DFT results

Ba₂CdWO₆ in I4/m; DFT-LDA (remark: without LO-TO splitting); highest-frequency Γ mode without LO–TO splitting: 834 cm-1 [experiment: Ba2CdWO6 (Fm-3m): highest zone-centre phonon 845 cm⁻¹ (powder, Raman)]
Zr₅Co in P4/mmm, [100]–[001] shear strain: +1.5%; GGA-PBEsol (remark: without LO-TO splitting); highest-frequency Γ mode without LO–TO splitting: 208 cm-1
W₃SnS₇Se in P3m1; rVV10 (remark: without LO-TO splitting); highest-frequency Γ mode without LO–TO splitting: 394 cm-1
Sr₂ScAgF₈ in I4/mmm; r²SCAN (remark: without LO-TO splitting); highest-frequency Γ mode without LO–TO splitting: 435 cm-1
Ge₃Si₅ in R3m, uniaxially strained by -1.6% along [0001]; HSE (remark: without LO-TO splitting); highest-frequency Γ mode without LO–TO splitting: 506 cm-1
Ba4SeTe3 in Pmmm, -1.6% biaxial strain in the (001) plane; r²SCAN (remark: without LO-TO splitting); highest-frequency Γ mode without LO–TO splitting: 123 cm-1
In3AlP3Sb in Pmm2; vdW-DF2 (remark: without LO-TO splitting); highest-frequency Γ mode without LO–TO splitting: 347 cm-1
SnSi₃ in Pmmn, (010) biaxial strain, ε = -0.75%; GFN1-xTB (tight binding) (remark: without LO-TO splitting); highest-frequency Γ mode without LO–TO splitting: 495 cm-1
InPS₃ in Cmc2₁; rVV10 (remark: without LO-TO splitting); highest-frequency Γ mode without LO–TO splitting: 410 cm-1
Ga₄N₂PAs in Pm; GGA-PBEsol (remark: without LO-TO splitting); highest-frequency Γ mode without LO–TO splitting: 570 cm-1
Li₂SiS₃ in Cmc2₁, at 8 gigapascals; GGA-PBEsol (remark: without LO-TO splitting); highest-frequency Γ mode without LO–TO splitting: 627 cm-1
BaSrPt2Ge6 in Amm2; r²SCAN (remark: without LO-TO splitting); highest-frequency Γ mode without LO–TO splitting: 232 cm-1
La₃P₂Te in Immm; WC (remark: without LO-TO splitting); highest-frequency Γ mode without LO–TO splitting: 254 cm-1
GaS in R-3m, +2.25% shear strain between [11-20] and [0001]; DFT-LDA (remark: without LO-TO splitting); highest-frequency Γ mode without LO–TO splitting: 368 cm-1 [experiment: GaS (3R rhombohedral R-3m): highest zone-centre phonon 362 cm⁻¹ (film, Raman)]
CsCl-type AuMg; WC (remark: without LO-TO splitting); highest-frequency Γ mode without LO–TO splitting: 215 cm-1
LiS2 in P21/c; GGA-PBEsol (remark: without LO-TO splitting); highest-frequency Γ mode without LO–TO splitting: 585 cm-1